Simulation summary

With evGW0@r²SCAN, we obtain for CaAl2S4 (calcium thioaluminate) [#97] (-0.8% uniaxial strain along [100]) a theoretical smallest valence-to-conduction band gap at the same k-point of 5.551 eV. Experiment gives unstrained CaAl2S4 (Fddd) a band gap of 4.83 eV (single crystal, 13 K, optical absorption).
With hybrid DFT (HSE06), we obtain for hexagonal tungstia [#191] (-1% biaxial strain in the (11-20) plane) a theoretical smallest valence-to-conduction band gap at the same k-point of 2.502 eV, a strain energy Es of 5.530 meV per atom and a direction-averaged in-plane stress σip (positive for tension) of -5.704 GPa. Experimentally, unstrained WO3 (P21/c) has a smallest direct gap of 3.5 eV (direct optical gap, photoelectrochemical).
Calculations on ZnAl2SnN4 [Pm] with DFT (r2SCAN) yield a theoretical smallest valence-to-conduction band gap at the same k-point of 1.240 eV.
With hybrid DFT (HSE06), we obtain for ordered PbZn2S0.5Se2.5 [#8] a theoretical smallest valence-to-conduction band gap at the same k-point of 2.411 eV.
Calculations on In2PbS5 [P1] (on the lattice of In2SnS5) with DFT-PBEsol yield a theoretical smallest valence-to-conduction band gap at the same k-point of 0.706 eV.
Calculations on ordered PbHf0.5Zr0.5O3 [#123] (on the lattice of Pb2HfTiO6) with MGGAC yield a theoretical smallest valence-to-conduction band gap at the same k-point of 2.828 eV.
Calculations on AlB5N5P [#187] with r²SCAN0 yield a theoretical smallest valence-to-conduction band gap at the same k-point of 2.668 eV.
With MS2, we obtain for Cd4SnO5 [#79] a theoretical smallest valence-to-conduction band gap at the same k-point of 1.745 eV.
With hybrid DFT (HSE06), we obtain for In3GaAl3P7 [#160] (-2% biaxial strain in the (0001) plane) a theoretical smallest valence-to-conduction band gap at the same k-point of 2.162 eV, a strain energy Es of 10.30 meV per atom and a direction-averaged in-plane stress σip (positive for tension) of -3.696 GPa.
With hybrid DFT (HSE06), we obtain for Lu2YAlO6 [#148] a theoretical smallest valence-to-conduction band gap at the same k-point of 5.660 eV.
With HSEsol, we obtain for Sc2Se3 (scandium sesquiselenide) [#70] (-1% biaxial strain in the (001) plane) a theoretical smallest valence-to-conduction band gap at the same k-point of 1.316 eV. In experiments on unstrained Sc2Se3 (Fddd), the band gap is 2.13 eV.
With DFT (LDA), we obtain for C2N2S3 [#62] a theoretical smallest valence-to-conduction band gap at the same k-point of 2.411 eV.